Simulation summary

With PBEsol, we obtain for trigonal TiTa2C3 (No. 164) a ρ(300 K) of 15.5 μΩ cm. Calculations on Ti2InC MAX phase (+2% biaxial strain in (0001), no Poisson relaxation) with PBEsol yield a ρ(300 K) of 12.9 μΩ cm. In the lab, unstrained Ti2InC (P63/mmc) shows a resistivity of 20 μΩ cm (polycrystal, 295 K).